Calculated properties

formula & symmetry & case & theory & remark & result & experiment \\
\hline
CuAlSSe & P1 & ordered P1 structure with 58% unlike-atom pairs & r2SCAN & - & formation enthalpy -0.86 eV atom⁻¹ & - \\
BaCr₂O₄ & Imma & - & r2SCAN & not the ground state & mean atomic volume 13.3 A^3/atom & BaCr2O4 (Pmmn): volume 13.37 Å³/atom (diffraction) \\
Tl₄Se₅Te & I4/m & - & r2SCAN & - & density of states N(E) averaged over approximately EF ± 0.2 eV 0.494 states/eV per atom & - \\
LiLuS₂ & R-3m & - & HSE06+BSE & doubtful & binding energy Eb of the lowest-energy direct exciton 0.410 eV; first bright exciton energy EX 3.735 eV; n(589 nm) with excitonic effects 2.621 & - \\
half-Heusler ZrPtPb & - & - & AM05 & - & directional harmonic mean hole mass ⟨1/mh*⟩⁻¹ 0.380 m₀; Hill-averaged shear modulus GH 54.93 GPa; Young's modulus (Voigt–Reuss–Hill average) 144.4 GPa; elastic modulus C11 197.6 GPa; elastic modulus C12 96.20 GPa & - \\
HfRh & Pmma & - & r2SCAN & - & mean atomic volume 17.2 A^3/atom & HfRh (Pm-3m): volume 16.80 Å³/atom (diffraction) \\
Mg₂STe & Pmc2₁ & - & r2SCAN-L & - & formation enthalpy -1.27 eV atom⁻¹ & - \\
Si₂H₁₂B₂N₂ & P2₁/c & - & HSE06 & - & theoretical bandgap energy 5.28 eV & - \\